Benchmark for C4H12AlN (P21/c)

### Volume
| source | value | notes |
|---|---|---|
| r2SCAN+rVV10 | 8.77 Å³/atom | calculated |
| vdW-DF3-opt1 | 8.542 Å³/atom | calculated |
| PET-OMat-S+D3(BJ) (machine-learned potential) | 8.866 Å³/atom | calculated |
| DFT-LDA | 7.685 Å³/atom | calculated |
| r2SCAN+D4 | 8.916 Å³/atom | calculated |
| measured | 9.71 Å³/atom | 293 K, diffraction |